crystal  symmetry  observed  method  theoretical smallest direct gap [eV]
ordered In0.25Ga0.75N  Pm  In0.25Ga0.75N (alloy, wurtzite, P63mc): band gap 2.71 eV (film, spectroscopic ellipsometry)  GW (G0W0 from r2SCAN)  2.205